r2SCAN meta-GGA predicts that Sr2RhF7 in P21/c has a one-dimensional r.m.s. amplitude of vibration of strontium atoms at 0 K of 0.043 Å, a one-dimensional r.m.s. amplitude of vibration of rhodium atoms at 0 K of 0.035 Å and a one-dimensional r.m.s. amplitude of vibration of fluorine atoms at 0 K of 0.065 Å.

r2SCAN meta-GGA gives Hg3BeTe4 in I-42m a Fröhlich coupling constant α_h of 0.61 and a dimensionless Fröhlich coupling strength for conduction electrons of 0.24.

r2SCAN meta-GGA predicts that Ca3CuRhO6 in C2/c has an E_above_hull of 20 meV atom⁻¹, a cohesive energy per atom of 5.14 eV per atom and a mass density of 4.78 g/cm^3.

r2SCAN meta-GGA predicts that arsenopyrite-type RuSbS has a rate of change of band-gap energy with temperature at 300 K of -0.43 meV/K, a zero-point renormalization of the band gap of -92 meV, a vibrational correction to the energy gap at 300 K including zero-point motion of -170 meV, a temperature-induced bandgap shift from 0 K to 300 K of -78 meV and a ⟨ε_∞⟩ of 18.30.

HSE06+SOC predicts that electrons in CaZnO2 in P3121 has a peak thermoelectric power factor per relaxation time at 300 K of 2.6 ×10¹⁰ W/(m K² s), a peak thermoelectric power factor per relaxation time at 600 K of 7.3 ×10¹⁰ W/(m K² s) and a peak thermoelectric power factor per relaxation time at 900 K of 13 ×10¹⁰ W/(m K² s).

r2SCAN+rVV10 gives Pt2GeO6 in C2/m (at 300 K) a cubic anharmonic force as a percentage of the harmonic force at classical thermal displacements of 12, a percentage share of four-phonon interactions in the scattering of heat-conducting phonons of 3 and a tunnelling contribution as a percentage of thermal conductivity of 0.00.

r2SCAN+U+rVV10 and HSE06 gives C4H20MnN2O10S2 in P-1 a frequency of the strongest IR mode of 2916 cm⁻¹, an integrated molar absorption coefficient of the strongest IR band of 4321 km/mol, a ΣI_IR of 30714 km/mol and a largest ω_LO among the polar modes of 3503 cm⁻¹.

r2SCAN meta-GGA gives Sc4RhPd3 in P4/mmm a transition temperature T_c calculated with μ* set to 0.10 of 0.21 K and a transition temperature T_c calculated with μ* set to 0.16 of 0.00 K.

r2SCAN meta-GGA gives cubic BaF2 in Fm-3m (at 300 K) a lattice thermal conductivity κ_L of 8.0 W m-1 K-1, a lattice thermal conductivity κ_pure of isotopically pure material of 8.0 W m-1 K-1, a κ_L at 100 nm grain size of 4.7 W m-1 K-1, a phonon thermal diffusivity D_ph of 4.1 mm²/s, a ρc_v of 1.95 MJ/(m³ K) and a specific-heat-weighted anharmonic phonon linewidth in percent of frequency of 2.6. As measured, it has a thermal conductivity of 0.109 W/(cm K) (single crystal, 305 K).

r2SCAN meta-GGA gives Rb7NaSi8 in Pa-3 (remark: without LO-TO splitting) a maximum zone-center phonon frequency (no LO-TO splitting) of 489 cm⁻¹.

r2SCAN meta-GGA gives SrPd(PO4)2 in C2/c a mean vibrational wavenumber of the Sr sublattice of 122 cm⁻¹, a mean vibrational wavenumber of the Pd sublattice of 270 cm⁻¹, a mean vibrational wavenumber of the P sublattice of 621 cm⁻¹ and a mean vibrational wavenumber of the O sublattice of 514 cm⁻¹.

HSE06+SOC gives p-type transport in KAlTe2 in I4/mcm a thermoelectric power at 900 K and a carrier density of 1e+18 cm⁻³ of 708 μV K⁻¹, a thermoelectric power at 900 K and a carrier density of 1e+19 cm⁻³ of 509 μV K⁻¹, a thermoelectric power at 900 K and a carrier density of 1e+20 cm⁻³ of 312 μV K⁻¹ and a thermoelectric power at 900 K and a carrier density of 1e+21 cm⁻³ of 123 μV K⁻¹.

HSE06 hybrid DFT gives p-type transport in PbFCl-type NdSeF a thermoelectric power at 600 K and a carrier density of 1e+18 cm⁻³ of 628 μV K⁻¹, a thermoelectric power at 600 K and a carrier density of 1e+19 cm⁻³ of 430 μV K⁻¹, a thermoelectric power at 600 K and a carrier density of 1e+20 cm⁻³ of 234 μV K⁻¹ and a thermoelectric power at 600 K and a carrier density of 1e+21 cm⁻³ of 66 μV K⁻¹.

r2SCAN meta-GGA predicts that Sr2Cu3O4Br2 in I4/mmm has a cell volume per atom of 18 Å^3/atom. In the lab, it shows a volume of 18.22 Å³/atom (diffraction).

r2SCAN+SOC gives electrons as charge carriers in InSb3S6 in P21/m a thermoelectric power at 300 K and a carrier density of 1e+18 cm⁻³ of -543 μV K⁻¹, a thermoelectric power at 300 K and a carrier density of 1e+19 cm⁻³ of -345 μV K⁻¹, a thermoelectric power at 300 K and a carrier density of 1e+20 cm⁻³ of -146 μV K⁻¹ and a thermoelectric power at 300 K and a carrier density of 1e+21 cm⁻³ of -40 μV K⁻¹.

r2SCAN+rVV10 gives YAlC in Cmcm a one-dimensional r.m.s. amplitude of vibration of yttrium atoms at 298 K of 0.064 Å, a one-dimensional r.m.s. amplitude of vibration of aluminum atoms at 298 K of 0.074 Å and a one-dimensional r.m.s. amplitude of vibration of carbon atoms at 298 K of 0.071 Å.

r2SCAN+SOC gives p-type transport in BaGe6N8 in Imm2 a thermoelectric power at 600 K and a carrier density of 1e+18 cm⁻³ of 759 μV K⁻¹, a thermoelectric power at 600 K and a carrier density of 1e+19 cm⁻³ of 560 μV K⁻¹, a thermoelectric power at 600 K and a carrier density of 1e+20 cm⁻³ of 363 μV K⁻¹ and a thermoelectric power at 600 K and a carrier density of 1e+21 cm⁻³ of 169 μV K⁻¹.

r2SCAN+U predicts that U2(C2O4)F6·2H2O in C2/c (at 300 K) has a wavenumber below which modes carry 50% of the heat in a polycrystal with 100 nm grains of 44 cm⁻¹ and a wavenumber below which modes carry 90% of the heat in a polycrystal with 100 nm grains of 129 cm⁻¹.

r2SCAN meta-GGA predicts that Ga4As3P in P-43m has a Fröhlich-model mass m* of valence-band holes of 0.39 m_0 and a Frohlich mass (electron) of 0.072 m_0.

r2SCAN+U and HSE06 gives CsMnP4O12 in P21 a stiffness coefficient c11 of 67.3 GPa, a stiffness coefficient c12 of 20.8 GPa, a stiffness coefficient c13 of 29.4 GPa, a stiffness coefficient c22 of 80.4 GPa, a stiffness coefficient c23 of 14.8 GPa and a stiffness coefficient c33 of 52.5 GPa.

r2SCAN+SOC gives holes in SrSbSe2F in P4/nmm (remark: The undoped crystal's own electrons and holes change the coefficient by 10 μV/K or more up to 10¹⁹ per cm³ at 300 K, up to 10¹⁹ at 600 K and up to 10²⁰ at 900 K, and the second set's often at heavier doping and lower temperature too. Those values, of which some even have their sign reversed, hang on the gap, and on giving electrons and holes the same relaxation time. r2SCAN usually makes a gap too narrow. HSE06 gives these bands a gap of 0.06 eV) a thermoelectric power at 300 K and a carrier density of 1e+18 cm⁻³ of 37 μV K⁻¹, a thermoelectric power at 300 K and a carrier density of 1e+19 cm⁻³ of 96 μV K⁻¹ and a thermoelectric power at 300 K and a carrier density of 1e+20 cm⁻³ of 39 μV K⁻¹.

r2SCAN meta-GGA gives HgZnS2 in Pmn21 a stiffness coefficient c11 of 97.6 GPa, a stiffness coefficient c12 of 37.0 GPa, a stiffness coefficient c13 of 55.7 GPa, a stiffness coefficient c22 of 114 GPa, a stiffness coefficient c23 of 60.2 GPa and a stiffness coefficient c33 of 85.9 GPa.

r2SCAN meta-GGA predicts that MgGa5O8 in F-43m has a calculated band gap of 0.0 eV.

r2SCAN meta-GGA predicts that Y3CrS6 in Pnnm has a phonon free energy F_ph(50 K) of 40 meV atom⁻¹, a phonon free energy F_ph(100 K) of 37 meV atom⁻¹, a phonon free energy F_ph(200 K) of 24 meV atom⁻¹, a phonon free energy F_ph(298 K) of 0.0 meV atom⁻¹, a phonon free energy F_ph(600 K) of -114 meV atom⁻¹ and a phonon free energy F_ph(1000 K) of -324 meV atom⁻¹.